DFT results

WC gives CaCu3Zn2 (Cmmm) (-3% isotropic strain within the (010) plane) a DOS near E_F (about ±0.2 eV) of 0.434 states/eV per atom, a strain energy of 16.30 meV per atom and a half-trace of the in-plane stress tensor (compression negative) of -5.426 GPa.
MACE-MPA-0 (machine-learned potential) gives BaCaO2 (P4/mmm) (remark: without LO-TO splitting) a maximum zone-center phonon frequency (no LO-TO splitting) of 336 cm⁻¹.
ADP (force field) gives alpha-zirconium (under biaxial strain of -3.6% in the (0001) plane, other dimensions fixed) (remark: without LO-TO splitting) a maximum zone-center phonon frequency (no LO-TO splitting) of 192 cm⁻¹.
DFT-PBEsol gives pyrite-type zinc diselenide an average volume per atom of 20 Å³/atom.
DFT (r2SCAN) gives cubic sodium bismuthide (2 GPa) a hole conductivity effective mass (directional harmonic mean) of 0.138 m_e.
DFT-PBEsol predicts that ScInO3 (R32) (-0.8% strain applied along the [11-20] axis) has a strain energy of 0.512 meV per atom and a longitudinal stress in uniaxial tension (+) or compression (−) of -1.515 GPa.
MACE-MPA-0 (machine-learned potential) gives YScTa2O8 (P2) a softest optical mode frequency at q = 0 (negative if unstable) of 92.95 cm⁻¹.
rev-vdW-DF2 gives Ge2SeTe (Pmn21) an average volume per atom of 26 Å³/atom.
In experiments on unstrained GeO2 (rutile, P42/mnm), the band gap is 4.68 eV (10 K, optical absorption). GW (G0W0@PBE) predicts that rutile germania (P42/mnm) (+1.2% isotropic strain within the (001) plane) has a calculated lowest direct band-gap energy E_dir of 3.480 eV.
rev-vdW-DF2 predicts that W2Mo2SeTe7 (P3m1) has an E_f of -0.2 eV atom⁻¹.
DFT (r2SCAN) gives Y2ScInN4 (Cccm) an average volume per atom of 13 Å³/atom.
DFT-PBEsol gives Si6O (P-31c) (cell parameters taken from Ge6O) a DOS near E_F (about ±0.4 eV) of 0.442 states/eV per atom.
DFT-PBE gives InAl6PAs6 (Imm2) (on the lattice of GaAl6PAs6) a calculated lowest direct band-gap energy E_dir of 1.250 eV.
DFT-PBEsol gives GeS (germanium monosulfide) (R3m) a softest optical mode frequency at q = 0 (negative if unstable) of 79.47 cm⁻¹.
DFT-PBE predicts that Ni2AgSn (Fm-3m) has an average volume per atom of 15 Å³/atom.
DFT-PBEsol gives NaLiBa2P2 (P-62m) an electron band mass of 0.30 m_e.
rev-vdW-DF2 predicts that Ba2BiTaO6 (Pmm2) has an average volume per atom of 18 Å³/atom.
As measured, KCuO (I4/mmm) has a volume of 19.82 Å³/atom (diffraction). PBE+D3(BJ) gives KCuO (I4/mmm) an average volume per atom of 20 Å³/atom.
DFT-PBEsol gives zinc blende Si0.5Ge0.5 an incompressibility of 81 GPa.
DFT (LDA) predicts that CoCuBC (Amm2) has a DOS near E_F (about ±0.2 eV) of 0.523 states/eV per atom and an average v_F of 2.709 10⁵ m/s.
CHGNet 0.3.0+D3(BJ) (machine-learned potential) predicts that ordered GaP0.5Sb0.5 (P-4m2) (-2.4% isotropic strain within the (001) plane) (remark: doubtful: it relaxed to a cell whose proportions differ from the given one's by over 8%) has a strain energy of 4.000 meV per atom and a half-trace of the in-plane stress tensor (compression negative) of -1.209 GPa.
MACE-MPA-0 (machine-learned potential) predicts that NbMoRuCo (Pmmm) (-1.2% biaxial strain in the (001) plane) has a strain energy of 3.617 meV per atom and a half-trace of the in-plane stress tensor (compression negative) of -3.434 GPa.
DFT (r2SCAN) gives TiTa2NbC4 (C2/m) (-1% strain applied along the [100] axis) a longest C–neighbour distance in the first coordination sphere of 2.249 Å and a mean ε_trans of 0.233 %.
DFT-PBEsol predicts that Sc2MgO4 (R3m) (2.5 GPa) has a softest optical mode frequency at q = 0 (negative if unstable) of 110.0 cm⁻¹, an average ε_∞ of 4.144, an orientationally averaged refractive index in the long-wavelength limit of 2.036 and a birefringence (n_e − n_o) of -0.062.